Simulation summary

* KAlSb$_4$ (space group Pnma), start: r²SCAN: GW (G0W0 from r2SCAN) calculated band gap 0.88 eV
* MgCoZn (space group Imma): phonons alone in PBEsol, with the spins held in order, at 300 K phonon-limited mean free path of electrons at 300 K 5.6 nm, phonon-limited resistivity at 300 K 31.77 μΩ cm
* Ac$_2$MnO$_5$ (space group Pnma): r2SCAN density 9.04 g/cm³, energy above competing phases 7 meV/atom, cohesive energy 6.19 eV/atom
* ScTiSn (space group P4/nmm): r2SCAN+rVV10 density 5.47 g/cm³, energy above competing phases -4 meV/atom, cohesive energy 4.81 eV/atom, states at Fermi level 0.63 per eV per atom
* Sc4Pd2In5 (space group Pbam): r2SCAN net magnetic moment 0.00 μB per atom
* Ca2CoTaO6 (space group P21/m): r2SCAN+U largest atomic moment 2.98 μB, magnetisation 0.00 T, lead of parallel spins over the best other order -143 meV per magnetic atom
* BaPdCuAl5 (space group P4mm): r2SCAN density 4.60 g/cm³, energy above competing phases 83 meV/atom, cohesive energy 3.89 eV/atom, states at Fermi level 0.42 per eV per atom
* Mn2Pt5Zn (space group Pbam): r2SCAN shear modulus 82 GPa, Young's modulus 216 GPa
* CdBe4Te5 (space group I-4): r2SCAN+rVV10 density 5.34 g/cm³, energy above competing phases 23 meV/atom, cohesive energy 3.39 eV/atom
* Ca$_7$SnN$_6$ (space group Ibam): HSE06 with spin-orbit coupling where it matters, averaged at 300 K, over all directions mean hole mass in HSE06 3.15 mₑ
* Zr$_6$FeTe$_2$ (space group P$\bar{6}$2m): r2SCAN density 7.42 g/cm³, energy above competing phases -7 meV/atom, cohesive energy 5.36 eV/atom, states at Fermi level 0.61 per eV per atom
* Hf$_5$Bi$_4$ (space group I4/m): r2SCAN+rVV10 formation energy -0.23 eV per atom
* CaBe$_2$As$_2$ (space group P$\bar{3}$m1): r2SCAN lattice thermal conductivity in its best direction at 300 K by the Boltzmann equation in r2SCAN 30.90 W/(m K)
* β-Al2TiO5 (space group Cmcm), (011) surface: r2SCAN ionization potential 7.19 eV
* Al$_2$Si$_2$O$_7$ (space group P2$_1$/c): r2SCAN bulk modulus 150 GPa
* Sr$_4$PdCu$_3$ (space group Pmm2): r2SCAN phonon-limited resistivity at 300 K along the best direction 10.87 μΩ cm
* GdCuS$_2$ (space group P2$_1$/c): r2SCAN calculated Kane energy of the transition across the least direct gap 1.12 eV
* copper disulfide (space group Pa$\bar{3}$): linear response in PBEsol electron-phonon coupling λ 0.49 [experiment: electron–phonon coupling constant = 0.47 (by McMillan's formula, from Tc and the Debye temperature)]
* (11$\bar{1}$) AgGaTeSe surface (space group Cc): r2SCAN+rVV10 surface energy 0.45 J/m²
* (110) cristobalite-like germanium diselenide surface (space group I$\bar{4}$2d): r2SCAN+rVV10 surface energy 0.48 J/m²
* Li$_5$Mn$_6$O$_{12}$ (space group P1): Boltzmann equation in the hybrid HSE06 mean width of the phonons, as a share of their frequency, in HSE06 at 300 K 9.0 %
* Br6 Gd1 Rb3 (space group C2/c, #15), gap: HSE06, wavelength: 193, period: 100, width: 30, height: 150: r2SCAN with the gap of HSE06, with independent particles film's refractive index n at 193 nm 2.10, film's extinction coefficient k at 193 nm 0.05
* Sc12Ni5Al (space group Immm): phonons alone in PBEsol, at 300 K mean free path of electrons at 300 K 1.7 nm
* K$_3$LiIrO$_4$ (space group C2/c): Boltzmann equation in r2SCAN share of the lattice thermal conductivity that is tunnelling between modes at 300 K by the Boltzmann equation in r2SCAN 20.23 %, mean width of the phonons, as a share of their frequency, in r2SCAN at 300 K 4.4 %